Simulation summary

HSE06 run on YTixAl1−xO3 (x = 0.5) [Pnma], chemically disordered alloy finished: theoretical band gap = 2.29 eV
HSE06 run on BaxPb1−xTiO3 (x = 0.238) [P4mm], chemically disordered alloy finished: theoretical band gap = 3.23 eV
HSE06 run on Al0.75Ti0.25N [P63mc], random alloy finished: theoretical band gap = 1.01 eV
r2SCAN run on ullmannite (nickel antimony sulfide) finished: theoretical band gap = 0.00 eV; vs observed: band gap 0 eV (metallic, no gap)
HSE06 run on ZrxTi1−xO2 (x = 0.625) [P21/c], chemically disordered alloy finished: theoretical band gap = 4.36 eV
HSE06 run on LuV0.75Rh0.25O3 [Pnma], random alloy finished: theoretical band gap = 2.51 eV
HSE06 run on HfSe1.125S1.875 [P21/m], chemically disordered alloy finished: theoretical band gap = 1.69 eV
r2SCAN run on Ba4Y2Cu6O13 [Pmmm] finished: theoretical band gap = 0.00 eV
HSE06 run on Hg0.257Zn0.743Te [F-43m], random alloy finished: theoretical band gap = 1.58 eV
HSE06 run on BxIr1−xAs (x = 0.933) [F-43m], chemically disordered alloy finished: theoretical band gap = 0.49 eV
HSE06 run on MgxZn1−xSe (x = 0.756) [F-43m], chemically disordered alloy finished: theoretical band gap = 3.30 eV
r2SCAN run on Ca1 Ge2 O5 [Pbam] finished: theoretical band gap = 3.77 eV
HSE06 run on InxDy1−xTaO4 (x = 0.75) [P2/c], chemically disordered alloy (remark: 4f levels left out) finished: theoretical band gap = 5.35 eV
HSE06 run on SrxBa1−xBi2Ta2O9 (x = 0.75) [I4/mmm], chemically disordered alloy (remark: The cell didn't keep the structure that is given, since the atoms of one kind of site moved 0.44 Å together, so its values are those of a distorted form) finished: theoretical band gap = 3.72 eV
r2SCAN run on Au8 Ge3 Sr3 [Pnnm] finished: theoretical band gap = 0.00 eV
HSE06 run on La0.625Y0.375VO3 [P21/c], random alloy finished: theoretical band gap = 2.57 eV